{"formula": "RuCrP", "sg": "Pnma", "xc": "GGA-PBEsol", "mean atomic volume [Å³ per atom]": 13}
{"formula": "Ga5CsS8", "sg": "C2/m", "xc": "GGA-PBEsol", "mean atomic volume [Å³ per atom]": 22}
{"formula": "Ca2UAs2O10", "sg": "C2/m", "xc": "r2SCAN+D3(BJ)", "mean atomic volume [Å³ per atom]": 14}
{"formula": "In4SSeTe4", "sg": "Cm", "xc": "r2SCAN+D3(BJ)", "mean atomic volume [Å³ per atom]": 29}
{"formula": "ScCuTe2", "sg": "I-42d", "xc": "DFT-LDA", "mean atomic volume [Å³ per atom]": 29}
{"formula": "Ti5C4N", "sg": "Immm", "case": "under biaxial strain of +2.25% in the (010) plane", "xc": "GGA-PBEsol", "mean atomic volume [Å³ per atom]": 10}
{"formula": "HfAl5N6", "sg": "C2/m", "xc": "PET-OMat-S (machine-learned potential)", "mean atomic volume [Å³ per atom]": 9}
{"formula": "IrLi5O4", "sg": "C2/m", "xc": "GGA-PBEsol", "mean atomic volume [Å³ per atom]": 10}
{"formula": "KRhF6", "sg": "R-3", "case": "-2% biaxial strain in the (10-10) plane", "xc": "PET-OMat-S (machine-learned potential)", "mean atomic volume [Å³ per atom]": 16}
{"formula": "In3Ga2PSb4", "sg": "Imm2", "xc": "PET-MAD-S 1.6 (machine-learned potential)", "mean atomic volume [Å³ per atom]": 31}
{"formula": "Ti2HfBa3O9", "sg": "Amm2", "case": "under biaxial strain of -1.5% in the (010) plane", "xc": "PET-OMat-S (machine-learned potential)", "mean atomic volume [Å³ per atom]": 14}
{"formula": "CrW4NbN6", "sg": "P-6m2", "case": "antiferromagnetic order between adjacent (0001) planes", "xc": "HSE", "mean atomic volume [Å³ per atom]": 10}
{"formula": "NbCdI4", "sg": "C2/m", "xc": "rev-vdW-DF2", "remark": "doubtful: the cells may be in different spin or electronic states, so their differences needn't come from the stated change", "mean atomic volume [Å³ per atom]": 34}
{"formula": "FeB", "sg": "Cmcm", "case": "uniaxial strain ε = +0.5% along [010]", "xc": "TPSS", "remark": "doubtful", "mean atomic volume [Å³ per atom]": 8, "experiment": "unstrained FeB (Pnma): volume = 8.23 Å³/atom (300 K, diffraction)"}
{"formula": "perovskite RuYO3", "xc": "TM", "mean atomic volume [Å³ per atom]": 11}
{"formula": "CdAl7Ir2Ba2", "sg": "P2/m", "xc": "MACE-MPA-0 (machine-learned potential)", "mean atomic volume [Å³ per atom]": 22}
{"formula": "PtIn4", "sg": "Im-3m", "xc": "TPSS", "mean atomic volume [Å³ per atom]": 25}
{"formula": "Ga5CoU", "sg": "P4/mmm", "xc": "r²SCAN", "mean atomic volume [Å³ per atom]": 17, "experiment": "volume = 17.24 Å³/atom (diffraction)"}
{"formula": "TiNiAgAl", "sg": "F-43m", "xc": "HSE12s", "mean atomic volume [Å³ per atom]": 14}
{"formula": "Ga2PSb", "sg": "P3m1", "xc": "SevenNet-l3i5 (machine-learned potential)", "mean atomic volume [Å³ per atom]": 25}
{"formula": "K2BaMnV2O8", "sg": "P-3m1", "case": "+2% biaxial strain in the (11-20) plane", "xc": "r²SCAN", "mean atomic volume [Å³ per atom]": 15, "experiment": "unstrained K2BaMnV2O8 (P-3m1): volume = 15.02 Å³/atom (293 K, diffraction)"}
{"formula": "Co2Al3", "sg": "P63/mmc", "case": "at 6 GPa", "xc": "GGA-PBEsol", "mean atomic volume [Å³ per atom]": 14}
{"formula": "Hg3Zn3SeTe5", "sg": "P3m1", "xc": "Stillinger-Weber (force field)", "mean atomic volume [Å³ per atom]": 30}
{"formula": "CsMnCl3", "sg": "Pm-3m", "case": "-1.5% biaxial strain in the (001) plane", "xc": "PET-OMat-S (machine-learned potential)", "mean atomic volume [Å³ per atom]": 27, "experiment": "unstrained CsMnCl3 (R3m): volume = 28.11 Å³/atom (diffraction)"}